Computed values

the cesium tin fluoride Cs4SnF3 (I-43m) was studied in DFT-r2SCAN, where its theoretical bandgap equals 2.33 eV.

BaCaNF (Pmmn) was studied in DFT-HSE06, where its theoretical bandgap equals 2.30 eV.

Zn2P2O7 (C2/c) was studied in DFT-HSE06, where its theoretical bandgap equals 5.95 eV.

Ag2BeSiS4 (Pc) was studied in DFT-HSE06, where its theoretical bandgap equals 3.59 eV.

MoTeO6 (Pc) was studied in DFT-r2SCAN, where its theoretical bandgap equals 2.11 eV.

Y2Ti3O7S2 (Cmc21) was studied in DFT-HSE06, where its theoretical bandgap equals 2.01 eV.

Within DFT-HSE06, the magnesium niobium oxide Mg3Nb2O8 (C2/m) is found to have a theoretical bandgap of 5.93 eV.

Within r²SCAN+rVV10, the indium molybdenum oxide In2Mo3O12 (R-3c) is found to have a theoretical bandgap of 4.44 eV.

Within DFT-HSE06, Bi3MoO6Cl3 (P21/m) is found to have a theoretical bandgap of 2.32 eV.

Within DFT-HSE06, ordered Hg0.8Cd0.2Te (P3m1) (remark: without spin-orbit coupling) is found to have a theoretical bandgap of 0.18 eV. As measured, Hg0.8Cd0.2Te (alloy, F-43m) has a band gap of 0.16 eV (298 K, optical absorption).

MgNiIr5CdB2 (P2/m) was studied in DFT-HSE06, where its theoretical bandgap equals 0.00 eV.

the radium strontium tantalum oxide RaSrTa2O7 (Immm) was studied in DFT-HSE06, where its theoretical bandgap equals 3.75 eV.

the lithium yttrium hydride LiYH4 (Pban) was studied in DFT-HSE06, where its theoretical bandgap equals 3.29 eV.

tetragonal Tb2Ge2O7 was studied in DFT-HSE06 (remark: 4f levels left out), where its theoretical bandgap equals 5.78 eV.

the lithium strontium gallium oxide LiSrGaO3 (Cc) was studied in DFT-HSE06, where its theoretical bandgap equals 4.78 eV.

Within DFT-HSE06, Na4Ge2Se (Fd-3m) is found to have a theoretical bandgap of 2.09 eV.

Within HSEsol, Zn16Ge15BiSb31Po (P1) is found to have a theoretical bandgap of 0.62 eV.

Within DFT-HSE06, the lithium bismuth oxide LiBiO3 (Pccn) is found to have a theoretical bandgap of 1.60 eV. Experiment gives LiBiO3 (Pccn) an optical gap of 1.7 eV (diffuse reflectance).

Within DFT-HSE06, the K-Mg-Bi compound KMgBi (P4/nmm) is found to have a theoretical bandgap of 1.05 eV. Experimentally, it has a band gap of 0.02 eV (single crystal, 5.2 K, scanning tunnelling spectroscopy).

Within DFT-HSE06, melilite-type Y2Be2SiO7 is found to have a theoretical bandgap of 7.00 eV.

K3RhHfSb3F24 (Pmm2) was studied in DFT-HSE06, where its theoretical bandgap equals 3.27 eV.

Cs2(S7O22)(SO3) (P1) was studied in DFT-HSE06, where its theoretical bandgap equals 6.32 eV.

Within DFT-HSE06, Mg3Se2S (Immm) is found to have a theoretical bandgap of 2.92 eV.

the aluminum niobium rhenium oxide AlNbReO6 (Cmmm) was studied in DFT-r2SCAN, where its theoretical bandgap equals 0.76 eV.